Computed values

Nb$_2$ZrHf$_3$N$_6$ in P3m1 ((0001)-plane biaxial strain: +2.4%, cell clamped out of plane) was studied in PET-OMat-S (machine-learned potential), where its energy relative to the unstrained structure equals 22.55 meV atom⁻¹ and its mean biaxial stress (tension positive) equals 12.49 GPa. Within SevenNet-0 (machine-learned potential), Hf₂CaBaO₆ in Fm3̄m is found to have a G$_H$ of 97.27 GPa, an isotropic Young's modulus in the Voigt–Reuss–Hill (VRH) scheme of 244.0 GPa, a single-crystal elastic constant C11 of 326.4 GPa, a single-crystal elastic constant C12 of 85.25 GPa, a single-crystal elastic constant C44 of 84.21 GPa and a polycrystalline Poisson's ratio ν (Hill average) of 0.255. Within PET-OMAD-S (machine-learned potential), half-Heusler TiPtGe in F-43m (+2.4% uniaxial strain along [001], other dimensions held) is found to have a lowest zone-center optical phonon frequency (negative if imaginary) of 188.6 cm^-1. rock-salt ScS in Fm-3m was studied in DFT (r2SCAN), where its V/N equals 17.7 Å³/atom. As measured, it has a volume of 17.23 Å³/atom (diffraction). SbI$_3$ in P6$_3$ (uniaxially strained by -2.4% along [11-20]) was studied in r2SCAN+D3(BJ), where its c-axis length equals 7.240 Å, its density equals 4.849 g/cm^3, its mean NN distance equals 2.803 Å, its minimum first-shell distance around I equals 2.800 Å, its longest I bond length in the first coordination shell equals 3.463 Å and its average Poisson strain equals 0.685 %. In the lab, unstrained SbI3 (hexagonal, R-3) shows a density of 4.85 g/cm³ (297 K). rock-salt VC in Fm-3m was studied in DFT (r2SCAN), where its V/N equals 8.9 Å³/atom. When it is measured, the volume is 9.14 Å³/atom (diffraction). Mn$_2$Co$_2$MgO$_8$ in Imm2 was studied in PBE+U, where its heat of formation equals -1.84 eV per atom. Within SevenNet-l3i5 (machine-learned potential), Al3As2Sb in C222 is found to have a heat of formation of -0.36 eV per atom. Zn$_3$Mg$_2$O$_5$ in R3m ((0001)-plane biaxial strain: +2.4%, cell clamped out of plane) was studied in DFT (PBEsol), where its mean NN distance equals 1.997 Å, its minimum first-shell distance around O equals 1.991 Å and its longest O bond length in the first coordination shell equals 2.013 Å. Within DFT (PBEsol), Sc2Fe3Ga in P63/mmc is found to have a density of states within about 0.4 eV of the Fermi energy of 0.930 states/eV per atom, a spin polarisation in the vicinity of the Fermi level of -20.29 % and a highest spin magnetic moment among all atomic sites of 1.604 Bohr magnetons. Within DFT (PBE), Hf$_2$S$_3$O in P2$_1$ (+2.4% equibiaxial strain in (001)) is found to have a calculated minimum vertical band gap of 1.631 eV. FePd in P-6m2 was studied in DFT (PBEsol), where its density equals 10.15 g/cm^3, its mean NN distance equals 2.637 Å, its unit-cell edge length a equals 2.679 Å, its c-axis length equals 4.271 Å and its mean bond length between the Pd site and its 12 nearest neighbours equals 2.658 Å.